First-principles data

1. YPdSn (space group P-62m): SevenNet-l3i5 (machine-learned potential) volume 22 A^3/atom
2. TaNb6Zn (space group Pm-3): LDA calculated bandgap energy 0.0 eV
3. RbK2TeH (space group P4/mmm): r2SCAN formation enthalpy -0.9 eV atom⁻¹
4. MoW5Ru2C2N2 (space group C2): PBEsol formation enthalpy -0.1 eV atom⁻¹
5. RbCl2F (space group P4/mmm): RPA@r²SCAN formation enthalpy -1.5 eV atom⁻¹
6. LaFeMnSi2 (space group I-4m2): HSE06 (remark: doubtful) formation enthalpy -0.5 eV atom⁻¹
7. Pb2Sn2MgTe5 (space group R3m): PBEsol (remark: without LO-TO splitting) highest-frequency Γ mode without LO–TO splitting 198 1/cm
8. CoNiCuSn2 (space group P3m1), on the lattice of CoNiCuAl2: HSE12s+SOC (remark: doubtful: the cells may differ in a second way, such as a distortion that only some of them made, so their differences needn't come from the stated change) electronic DOS in a window of about ±0.2 eV centered on the Fermi energy 0.333 states/eV per atom
9. Ga4AlP2Bi3 (space group Cm): PBEsol volume 26 A^3/atom
10. cubic zirconium trialuminide, under 6 GPa pressure: SevenNet-0 (machine-learned potential) volume 16 A^3/atom; vs measured: ZrAl3 (I4/mmm) at ambient pressure: volume = 17.28 Å³/atom (diffraction)
11. BaAuO2 (space group P63/mmc), sheared by +2.25% between the [0001] and [11-20] axes: MACE-MPA-0 (machine-learned potential) frequency of the lowest Γ-point optical mode (negative values denote imaginary frequencies) 27.50 1/cm
12. Zr3TaC (space group Pm-3m): HSE06 (remark: without LO-TO splitting) highest-frequency Γ mode without LO–TO splitting 522 1/cm
13. BaSnS2 (space group P21/m): r2SCAN (remark: doubtful) average ε∞ 7.339, zero-frequency electronic refractive index (directional average) 2.709
14. Mg2ZnC3N6 (space group C2/m): MVS calculated bandgap energy 3.8 eV
15. Cd3Hg2STe4 (space group R3m): r²SCANh+SOC calculated min. direct gap 0.408 eV
16. AlBSb2 (space group P-4m2): HSE06 calculated bandgap energy 0.7 eV